Calculated properties

1. Ca5Pb4Al (space group P4/mmm), at 0.5 GPa: hybrid DFT (HSE06) V/N 28.9 A^3/atom
2. tetragonal Mo2NbGe2 (space group P4/mbm): SevenNet-l3i5 (machine-learned potential) V/N 16.3 A^3/atom
3. tetragonal Li3MgV2Pd18 (space group I4mm): DFT-PBEsol V/N 14.2 A^3/atom
4. rhombohedral Ti2Mo2C3 (space group R-3m): PET-OMat-S (machine-learned potential) V/N 11.5 A^3/atom
5. RuCu5 (space group Cmmm), at 5 GPa: AM05 V/N 11.4 A^3/atom
6. monoclinic CdSbTe2Cl (space group C2/m): DFT (r2SCAN) V/N 32.0 A^3/atom
7. tetragonal BaPtSi3 (space group I4mm), biaxial ε∥ = -4.5%, (001) plane: rMS-RPBEl V/N 18.4 A^3/atom
8. trigonal Ta2WMoCo8 (space group P3m1): EAM (force field) V/N 12.9 A^3/atom
9. trigonal TiSn2NbSe8 (space group P3m1), biaxial ε∥ = -3%, (0001) plane: r²SCAN+D3(BJ) V/N 23.1 A^3/atom
10. rhombohedral LiF2H (space group R-3m), biaxial ε∥ = +1.5%, (11-20) plane: rSCAN V/N 8.3 A^3/atom
11. orthorhombic In2TiN3 (space group Cmmm): DFT (r2SCAN) V/N 11.8 A^3/atom
12. LaPdSi2 (space group Cmcm): hybrid DFT (HSE06) V/N 19.5 A^3/atom
13. Mn2FeCoP4 (space group I-4): SevenNet-0 (machine-learned potential) (remark: doubtful: it relaxed to a cell whose proportions differ from the given one's by over 8%) V/N 16.9 A^3/atom
14. monoclinic Ti4CoNi3 (space group Cm), Cm ordering, 25% unlike pairs: DFT-PBEsol V/N 13.1 A^3/atom
15. monoclinic Zr7TiSi8 (space group Cm): DFT-PBEsol V/N 17.0 A^3/atom
16. Ni2C (space group Pnnm): DFT-PBEsol V/N 9.2 A^3/atom
17. tetragonal YMn2P2 (space group I4/mmm): MACE-MPA-0 (machine-learned potential) V/N 14.3 A^3/atom
18. triclinic C10H4N2S2 (space group P-1), under 2 GPa pressure: PET-OMAD-S+D3(BJ) (machine-learned potential) V/N 10.5 A^3/atom [lab value: C10H4N2S2 (P-1) at ambient pressure: volume 12.78 Å³/atom (173 K, diffraction)]
19. monoclinic La4SbP2Se (space group P2/m): DFT (r2SCAN) V/N 29.8 A^3/atom
20. Ag2Te2S (space group C2/m), -3% uniaxial strain along [010]: DFT-PBEsol V/N 25.9 A^3/atom
21. tetragonal Zr2MnIn (space group P4/mmm): PET-OMat-S (machine-learned potential) V/N 19.4 A^3/atom
22. hexagonal RbKSc2S4 (space group P-6m2): hybrid DFT (HSE06) V/N 23.7 A^3/atom
23. tetragonal AgCuAl2S4 (space group I-42m), biaxial ε∥ = +0.5%, (001) plane: DFT-PBEsol V/N 19.4 A^3/atom
24. trigonal LaHfBiO6 (space group P312): DFT (r2SCAN) V/N 15.1 A^3/atom
25. rhombohedral La5SeP4 (space group R-3m): PET-MAD-S 1.6 (machine-learned potential) V/N 27.7 A^3/atom
26. monoclinic CdTiP2O8 (space group C2/m): DFT-PBEsol V/N 12.2 A^3/atom
27. tetragonal CaLiBi (space group P4/nmm): DFT (r2SCAN) V/N 26.5 A^3/atom
28. tetragonal ZnGeAs2 (zinc germanium arsenide) (space group P-4m2): DFT-PBEsol V/N 22.4 A^3/atom [lab value: ZnGeAs2 (I-42d): volume 22.40 Å³/atom (diffraction)]
29. rhombohedral MgIn2Se4 (magnesium indium selenide) (space group R-3m): MACE-MPA-0+D3(BJ) (machine-learned potential) V/N 27.3 A^3/atom
30. anticotunnite lithium oxide, uniaxially strained by +1.5% along [001]: PET-MAD-S 1.6+D3(BJ) (machine-learned potential) V/N 7.3 A^3/atom [lab value: unstrained Li2O (Fm-3m): volume 8.22 Å³/atom (diffraction)]
31. CsCl-type SrSe (space group Pm-3m): MS-B86bl V/N 28.5 A^3/atom [lab value: SrSe (Fm-3m): volume 30.23 Å³/atom (diffraction)]
32. chalcopyrite CdSnAs2 (space group I-42d): mBEEF V/N 28.6 A^3/atom